Computed values

Within r2SCAN, Ti4VC2N3 in No. 160 is found to have a theoretical density of 5.356 g/cm³, an average nearest-neighbor distance of 2.105 Å, a unit cell dimension a of 3.002 Å, a c-axis length of 36.75 Å and a V-site bond length averaged over the 6 nearest neighbours of 2.098 Å.
LiRuP in No. 189 was studied in PBEsol, where its theoretical density equals 6.225 g/cm³, its average nearest-neighbor distance equals 2.372 Å, its unit cell dimension a equals 6.291 Å and its Li-site bond length averaged over the 11 nearest neighbours equals 2.619 Å.
LuTaO4 in No. 71 was studied in r2SCAN, where its theoretical density equals 9.031 g/cm³, its average nearest-neighbor distance equals 2.001 Å, its unit cell dimension a equals 6.867 Å, its length of lattice vector b equals 6.919 Å and its c-axis length equals 13.00 Å. As measured, LuTaO4 (phase not stated) has a density of 9.75 g/cm³.
Within LDA, Au3Cu3Bi2 in No. 38 is found to have a theoretical density of 13.99 g/cm³, an average nearest-neighbor distance of 2.659 Å, a unit cell dimension a of 4.172 Å, a length of lattice vector b of 5.614 Å, a c-axis length of 12.15 Å and a Bi-site bond length averaged over the 12 nearest neighbours of 3.102 Å.
Within rev-vdW-DF2, ZrSi4C3Ge2 in No. 160 is found to have a theoretical density of 4.452 g/cm³, an average nearest-neighbor distance of 2.108 Å, a unit cell dimension a of 3.073 Å, a c-axis length of 52.67 Å and a first-shell ⟨d⟩ at the Zr site of 2.202 Å.
Within PBE+D3(BJ), NbMoS4 in No. 160 is found to have a theoretical density of 4.970 g/cm³, an average nearest-neighbor distance of 2.431 Å, a unit cell dimension a of 3.228 Å, a c-axis length of 35.23 Å and a Nb-site bond length averaged over the 6 nearest neighbours of 2.449 Å.
YSc2In3N6 in I4mm was studied in PBEsol, where its theoretical density equals 6.760 g/cm³, its average nearest-neighbor distance equals 2.262 Å, its unit cell dimension a equals 4.644 Å and its c-axis length equals 27.67 Å.
YScAl2N4 in No. 166 was studied in PBEsol, where its theoretical density equals 4.819 g/cm³, its average nearest-neighbor distance equals 2.155 Å, its unit cell dimension a equals 3.112 Å, its c-axis length equals 30.05 Å and its Al-site bond length averaged over the 6 nearest neighbours equals 2.117 Å.
hexagonal perovskite LaBa3Ru2O9 was studied in PBE, where its theoretical density equals 6.364 g/cm³, its average nearest-neighbor distance equals 2.170 Å, its unit cell dimension a equals 5.982 Å, its c-axis length equals 15.10 Å and its La-site bond length averaged over the 6 nearest neighbours equals 2.353 Å. Measurements on it find a = 5.951, c = 15.009 Å (6-layer polytype, powder, 1.5 K, neutron Rietveld).
Within PBEsol, Al3PSb2 in No. 156 is found to have a theoretical density of 3.776 g/cm³, an average nearest-neighbor distance of 2.524 Å, a unit cell dimension a of 4.179 Å, a c-axis length of 20.67 Å and a P-site bond length averaged over the 4 nearest neighbours of 2.469 Å.
chalcopyrite AgInTe2 was studied in PBE, where its theoretical density equals 5.662 g/cm³, its average nearest-neighbor distance equals 2.823 Å, its unit cell dimension a equals 6.568 Å, its c-axis length equals 13.00 Å and its Te-site bond length averaged over the 4 nearest neighbours equals 2.834 Å. As measured, it has a density of 6.12 g/cm³ (chalcopyrite, X-ray) and a = 6.43, c = 12.64 Å (chalcopyrite, polycrystal, X-ray powder diffraction).
ZrSi3O8 in No. 12 was studied in r2SCAN, where its theoretical density equals 4.699 g/cm³, its average nearest-neighbor distance equals 1.805 Å, its unit cell dimension a equals 8.545 Å, its length of lattice vector b equals 5.768 Å, its c-axis length equals 4.357 Å and its ∠(a, c) of the conventional cell equals 92.87 degrees.
Within PBEsol, ZrCo6Ge6 in P6/mmm is found to have a theoretical density of 8.777 g/cm³, an average nearest-neighbor distance of 2.431 Å, a unit cell dimension a of 4.997 Å, a c-axis length of 7.704 Å and a Zr-site bond length averaged over the 20 nearest neighbours of 3.019 Å. When it is measured, the density is 8.45 g/cm³ and a = 5.061, c = 7.808 Å (diffraction).
Within LDA, PdAs2 in No. 15 is found to have a theoretical density of 7.504 g/cm³, an average nearest-neighbor distance of 2.410 Å, a unit cell dimension a of 6.936 Å, a length of lattice vector b of 6.170 Å, a c-axis length of 6.167 Å and a ∠(a, c) of the conventional cell of 120.7 degrees. In the lab, PdAs2 (pyrite, Pa-3) shows a density of 7.935 g/cm³ (298 K).
AgGaSeTe in No. 99 was studied in PBEsol, where its theoretical density equals 7.450 g/cm³, its average nearest-neighbor distance equals 2.893 Å, its unit cell dimension a equals 3.367 Å, its c-axis length equals 7.553 Å and its Ag-site bond length averaged over the 13 nearest neighbours equals 3.160 Å.
Within PBE, Ga4AlAs5 in No. 119 is found to have a theoretical density of 4.762 g/cm³, an average nearest-neighbor distance of 2.487 Å, a unit cell dimension a of 4.069 Å, a c-axis length of 28.66 Å and an As-site bond length averaged over the 4 nearest neighbours of 2.489 Å.
Within r2SCAN, TaOTe in No. 65 is found to have a theoretical density of 9.672 g/cm³, an average nearest-neighbor distance of 2.308 Å, a unit cell dimension a of 6.773 Å, a length of lattice vector b of 9.944 Å, a c-axis length of 3.309 Å and a Te-site bond length averaged over the 3 nearest neighbours of 2.756 Å.
Within PBE, Ga2PSb in F-43m is found to have a theoretical density of 4.793 g/cm³, an average nearest-neighbor distance of 2.482 Å and a unit cell dimension a of 11.74 Å.
Within PBE, Rb2Hf2O5 in No. 123 is found to have a theoretical density of 6.675 g/cm³, an average nearest-neighbor distance of 2.239 Å, a unit cell dimension a of 4.069 Å, a c-axis length of 9.135 Å and a first-shell ⟨d⟩ at the Rb site of 3.161 Å.
Within rVV10, SnI2 in No. 12 is found to have a theoretical density of 4.995 g/cm³, an average nearest-neighbor distance of 3.235 Å, a unit cell dimension a of 7.863 Å, a length of lattice vector b of 4.540 Å, a c-axis length of 6.939 Å and a ∠(a, c) of the conventional cell of 90.03 degrees. Experimentally, SnI2 (monoclinic, C2/m) has a density of 5.28 g/cm³.
Cu2InGaO4 in No. 164 was studied in PBE, where its theoretical density equals 6.064 g/cm³, its average nearest-neighbor distance equals 1.927 Å, its unit cell dimension a equals 3.190 Å, its c-axis length equals 11.68 Å and its Ga-site bond length averaged over the 6 nearest neighbours equals 2.078 Å.
MgGePb2N4 in No. 39 was studied in PBEsol, where its theoretical density equals 7.725 g/cm³, its average nearest-neighbor distance equals 2.010 Å, its unit cell dimension a equals 7.080 Å, its length of lattice vector b equals 7.411 Å and its c-axis length equals 9.297 Å.
Within PBEsol, WCu in No. 129 is found to have a theoretical density of 14.81 g/cm³, an average nearest-neighbor distance of 2.570 Å, a unit cell dimension a of 3.177 Å, a c-axis length of 5.495 Å and a shortest W nearest-neighbor distance of 2.624 Å.
Within PBE, Zr3Si3N8 in No. 6 is found to have a theoretical density of 4.034 g/cm³, an average nearest-neighbor distance of 1.833 Å, a unit cell dimension a of 8.209 Å, a length of lattice vector b of 3.176 Å, a c-axis length of 8.315 Å and a ∠(a, c) of the conventional cell of 116.8 degrees.